Computed values

Crystal, Space group, Case, Method, Computed minimum direct energy gap [eV], experiment
ordered Ge0.5Si0.5O2, Cmmm, -, TPSS, 3.446, -
MgZn2O3, Immm, "(001) slab, 9.0-Å-thick slab", DFT-PBE, 0.675, "MgZn2O3 (alloy, P63mc): band gap = 3.99 eV (film, optical transmission)"
WO2, R3m, "sheet, 4 layers", HSE06@PBE, 2.327, -
insoluble anhydrite (CaSO4), -, "(100) slab, 7.0-Å-thick slab", DFT (LDA), 5.795, -
ordered Mg0.5Zn0.5O, R-3m, "(10-10) slab, 4.4-Å-thick slab", DFT-PBE, 0.893, "Mg0.5Zn0.5O (alloy, P63mc): band gap = 4.5 eV (film)"
Ba2BiTaO6, C2/m, -, HSE06@PBE, 3.693, "Ba2BiTaO6 (R-3): band gap = 3.2 eV (film, 40 nm, optical absorption)"
CdI2-type MgI2, -, "two-dimensional structure, 3-layer slab", r2SCAN+D3(BJ), 4.630, -
Pt3Ge2, Cmcm, "(100) slab, 3.5-Å-thick slab", optB88-vdW, 0.219, -